Simulation summary

Heusler FeCo2Ga (uniaxial [111] strain of -1.5%) was studied in r²SCAN, where its unit-cell parameter a equals 5.655 angstrom, its density ρ equals 8.945 g/cc, its mean NN distance equals 2.418 angstrom, its distance from iron to the closest atom in its first coordination shell equals 2.417 angstrom, its maximum distance from Fe to its first-shell neighbors equals 2.459 angstrom and its average Poisson strain equals 0.308 %. In the lab, unstrained FeCo2Ga (Fm-3m) shows a = 5.741 Å (polycrystal, 295 K, powder X-ray diffraction). Within r²SCAN, GaB4P4Sb (Imm2) is found to have a unit-cell parameter a of 3.411 angstrom, a b of 3.415 angstrom, a c-axis lattice parameter of 24.74 angstrom, a density ρ of 4.132 g/cc, a mean NN distance of 2.064 angstrom and a distance from antimony to the closest atom in its first coordination shell of 2.212 angstrom. ordered Mg0.5Hg0.5SnAs1.5P0.5 (P1, #1) ((001)-plane biaxial strain: +2.25%) was studied in r²SCAN, where its unit-cell parameter a equals 6.180 angstrom, its b equals 6.224 angstrom, its c-axis lattice parameter equals 7.238 angstrom, its density ρ equals 5.367 g/cc, its mean NN distance equals 2.584 angstrom and its distance from magnesium to the closest atom in its first coordination shell equals 2.567 angstrom. zinc-blende gallium antimonide was studied in r²SCAN, where its unit-cell parameter a equals 6.132 angstrom, its density ρ equals 5.516 g/cc, its mean NN distance equals 2.655 angstrom, its distance from gallium to the closest atom in its first coordination shell equals 2.655 angstrom and its maximum distance from Ga to its first-shell neighbors equals 2.655 angstrom. Measurements on it find a = 6.12 Å (zincblende, 293 K) and a density of 5.6137 g/cm³ (single crystal, 298 K). Within r²SCAN, Ba2SrLa3Ca6 (I4mm, #107) ((110)-plane biaxial strain: -1.5%) is found to have a unit-cell parameter a of 6.210 angstrom, a c-axis lattice parameter of 28.28 angstrom, a density ρ of 3.107 g/cc, a mean NN distance of 3.826 angstrom, a distance from calcium to the closest atom in its first coordination shell of 3.715 angstrom and a maximum distance from Ca to its first-shell neighbors of 4.493 angstrom. Within HSE06, ordered MgScMo0.5W0.5O4 (C2/m, #12) (uniaxial [010] strain of +0.75%) (remark: not the ground state) is found to have a unit-cell parameter a of 10.56 angstrom, a b of 6.360 angstrom, a c-axis lattice parameter of 5.833 angstrom, a density ρ of 5.541 g/cc, a mean NN distance of 2.014 angstrom and a distance from oxygen to the closest atom in its first coordination shell of 1.961 angstrom. Within r²SCAN, Rb2KInBr4 (P2/m, #10) (uniaxial [001] strain of +1%) is found to have a unit-cell parameter a of 8.234 angstrom, a b of 4.782 angstrom, a c-axis lattice parameter of 8.402 angstrom, a density ρ of 3.430 g/cc, a mean NN distance of 3.362 angstrom and a distance from indium to the closest atom in its first coordination shell of 3.351 angstrom. CaAl2Te4 (I422, #97) was studied in r²SCAN, where its unit-cell parameter a equals 8.190 angstrom, its c-axis lattice parameter equals 6.702 angstrom, its density ρ equals 4.465 g/cc and its mean NN distance equals 2.749 angstrom. PtSiGe (Pmn21, #31) was studied in r²SCAN, where its unit-cell parameter a equals 2.889 angstrom, its b equals 5.695 angstrom, its c-axis lattice parameter equals 6.136 angstrom, its density ρ equals 9.731 g/cc and its mean NN distance equals 2.425 angstrom. InAl2NAs2 (I-4m2, #119) ((001)-plane biaxial strain: +1%) was studied in r²SCAN, where its unit-cell parameter a equals 3.861 angstrom, its c-axis lattice parameter equals 15.49 angstrom, its density ρ equals 4.784 g/cc, its mean NN distance equals 2.265 angstrom, its distance from indium to the closest atom in its first coordination shell equals 2.563 angstrom and its maximum distance from In to its first-shell neighbors equals 2.563 angstrom. Ta2Mo2CN (P-3m1, #164) was studied in r²SCAN, where its unit-cell parameter a equals 3.097 angstrom, its c-axis lattice parameter equals 9.435 angstrom, its density ρ equals 12.28 g/cc and its mean NN distance equals 2.142 angstrom. LiIBr2 (P63/mmc, #194) (uniaxial [1-100] strain of +2%) was studied in r²SCAN, where its unit-cell parameter a equals 4.282 angstrom, its c-axis lattice parameter equals 16.29 angstrom, its density ρ equals 3.820 g/cc, its mean NN distance equals 2.741 angstrom, its distance from bromine to the closest atom in its first coordination shell equals 2.726 angstrom and its maximum distance from Br to its first-shell neighbors equals 2.833 angstrom. Ta2Au3 (Fmmm, #69) was studied in r²SCAN, where its unit-cell parameter a equals 4.113 angstrom, its b equals 4.114 angstrom, its c-axis lattice parameter equals 20.54 angstrom, its density ρ equals 18.21 g/cc, its mean NN distance equals 2.868 angstrom and its mean nearest-neighbour (NN) distance of tantalum for a coordination number of 12 equals 2.892 angstrom. Within r²SCAN, Ga2AlN3 (I-4m2, #119) (P = 7.5 GPa) is found to have a unit-cell parameter a of 3.121 angstrom, a c-axis lattice parameter of 13.19 angstrom, a density ρ of 5.388 g/cc, a mean NN distance of 1.899 angstrom, a distance from aluminum to the closest atom in its first coordination shell of 1.872 angstrom and a maximum distance from Al to its first-shell neighbors of 1.872 angstrom. Rb2SrSe2O8 (R-3m, #166) was studied in HSE06, where its unit-cell parameter a equals 5.816 angstrom, its c-axis lattice parameter equals 22.11 angstrom, its density ρ equals 4.187 g/cc, its mean NN distance equals 1.884 angstrom and its mean nearest-neighbour (NN) distance of rubidium for a coordination number of 10 equals 3.043 angstrom. Within r²SCAN, K4H2ClBr (P2/m, #10) (P = 8 GPa) is found to have a unit-cell parameter a of 6.833 angstrom, a b of 3.948 angstrom, a c-axis lattice parameter of 6.662 angstrom, a density ρ of 2.692 g/cc, a mean NN distance of 2.671 angstrom and a distance from potassium to the closest atom in its first coordination shell of 2.565 angstrom. ordered In0.25Al0.75N (P3m1, #156) (uniaxial [0001] strain of +2%) was studied in r²SCAN, where its unit-cell parameter a equals 3.190 angstrom, its c-axis lattice parameter equals 10.68 angstrom, its density ρ equals 4.446 g/cc, its mean NN distance equals 1.924 angstrom, its distance from nitrogen to the closest atom in its first coordination shell equals 1.882 angstrom and its maximum distance from N to its first-shell neighbors equals 2.078 angstrom. Within r²SCAN, TiTa2Ru3 (P4/mmm, #123) is found to have a unit-cell parameter a of 3.067 angstrom, a c-axis lattice parameter of 9.735 angstrom, a density ρ of 12.93 g/cc and a mean NN distance of 2.694 angstrom. Within r²SCAN+D3(BJ), ordered PtS0.5Se1.5 (Cm, #8) (P = 4 GPa) is found to have a unit-cell parameter a of 11.47 angstrom, a b of 3.681 angstrom, a c-axis lattice parameter of 6.370 angstrom, a density ρ of 9.792 g/cc, a mean NN distance of 2.446 angstrom and a distance from platinum to the closest atom in its first coordination shell of 2.397 angstrom. Within r²SCAN, InAl5As6 (C222) is found to have a unit-cell parameter a of 5.746 angstrom, a b of 17.23 angstrom, a c-axis lattice parameter of 5.746 angstrom, a density ρ of 4.082 g/cc and a mean NN distance of 2.473 angstrom. Ta3VCo2 (Fmm2, #42) was studied in r²SCAN, where its unit-cell parameter a equals 4.905 angstrom, its b equals 8.465 angstrom, its c-axis lattice parameter equals 8.457 angstrom, its density ρ equals 13.46 g/cc, its mean NN distance equals 2.520 angstrom and its mean nearest-neighbour (NN) distance of vanadium for a coordination number of 15 equals 2.924 angstrom. Within r²SCAN+rVV10, TlCdFCl2 (P21/m, #11) is found to have a unit-cell parameter a of 7.787 angstrom, a b of 3.897 angstrom, a c-axis lattice parameter of 8.348 angstrom, a density ρ of 5.590 g/cc, a mean NN distance of 2.441 angstrom and a β (conventional cell) of 107.5 deg. Within r²SCAN, Nb3Te (Pm-3n) is found to have a unit-cell parameter a of 5.270 angstrom, a density ρ of 9.218 g/cc and a mean NN distance of 2.713 angstrom. Measurements on it find a = 5.261 Å. n = 2 Ruddlesden–Popper Sr3Ti2O7 was studied in HSE06, where its unit-cell parameter a equals 3.893 angstrom, its c-axis lattice parameter equals 20.28 angstrom, its density ρ equals 5.084 g/cc and its mean NN distance equals 2.104 angstrom. As measured, it has a = 3.899, c = 20.308 Å (Ruddlesden-Popper n=2).